compound	symmetry	case	method	remark	result	measured
orthorhombic LaNa2Ge4	Immm, #71	-	r2SCAN	-	bulk modulus B 41 GPa	-
monoclinic RhNiP6	C2/m, #12	-	r2SCAN	-	bulk modulus B 138 GPa	-
hexagonal Ir3MnTb2	P6_3/mmc, #194	-	r2SCAN	-	volume 17.8 A^3/atom	-
PbIn2O5	Pnma	-	r2SCAN	no self-trapped carrier was found	stabilization energy due to electron self-trapping 0.00 eV	-
rhombohedral Cs6OBr4	R-3c, #167	-	r2SCAN	-	modulus of elasticity in shear 7 GPa; modulus of elasticity 17 GPa	-
hexagonal ordered Hf0.5Ti0.5Pd3	P6_3/mmc, #194	-	r2SCAN	-	ΔHf -0.76 eV/atom	-
orthorhombic WZn3N4	Pmn2_1, #31	-	LDA	-	bulk modulus B 176 GPa	-
Sr3Ga2O6	P21	(001) surface	r2SCAN	-	E_surf 0.93 J m-2	-
ThIr2Si2	P4/nmm	(101) surface	r2SCAN	-	WF 3.55 eV	-
orthorhombic InCl3	Cmcm, #63	(110) slab, same orientation, cut at a different position	r2SCAN	-	E_surf 0.10 J m-2	-
monazite-type HoPO4	-	-	HSE06	-	volume 11.2 A^3/atom	HoPO4 (I41/amd): volume 11.86 Å³/atom (diffraction)
orthorhombic ZnMg24Ca7O32	Fmmm, #69	-	r2SCAN0	-	mass density 3.69 g/cc; ΔE vs. competing phases 97 meV atom⁻¹	-
MnRhGe	Ima2	-	r2SCAN	-	crystal elongation from the Wulff construction 1; degree of flatness of the equilibrium particle shape 1.12; fraction of the Wulff shape covered by the predominant {hkl} family 42 %; Wulff-averaged surface energy 1.517 J m-2; formation energy of a 5-nanometer particle -0.353 eV/atom; equilibrium crystal shape (ECS) sphericity Ψ 0.94	-
HfTiO4	P-1	(-111) surface	r2SCAN	-	E_surf 1.09 J m-2	-
monoclinic Bi2OF4	C2/c, #15	-	r2SCAN	-	bulk modulus B 54 GPa	-
BaCa7Mg4O12	P3m1	-	PBE0	-	computed bandgap 5.97 eV	-
NaV3O7	Pnma	-	HSE06	-	net magnetization 0.00 μ_B/atom	-
monoclinic NbSbO5	C2/c, #15	-	r2SCAN	-	ΔHf -2.16 eV/atom	-
Sc2CuGa8	P4/mmm	interstitial Ni	r2SCAN	-	binding energy of a single interstitial Ni atom 0.77 eV; ΔV_rel(Ni_i) 7.3 Å^3; change in total cell magnetisation on addition of one nickel atom 0.00 μ_B	-
Bi24RhSb7Se48	Cm	-	HSE06	-	computed bandgap 1.22 eV	-
monoclinic ZrAl4O8	C2/m, #12	-	HSE06	-	computed minimum direct band gap 5.08 eV; mass density 3.89 g/cc; ΔE vs. competing phases 68 meV atom⁻¹	-
triclinic Zr2Ag3F14	P-1, #2	-	r2SCAN	-	computed bandgap 1.01 eV	-
USnTe4	Imm2	-	r2SCAN+rVV10	the magnetic order is undecided	maximum atomic magnetic moment μ_max 2.13 μ_B; saturation magnetization 0.12 T; min(E_non-FM) − EFM 0.0 meV per magnetic atom	-
tetragonal SnGa2MgN4	I-42m, #121	-	HSE06	-	computed minimum direct band gap 2.43 eV; computed E_gap with SO coupling 2.43 eV	-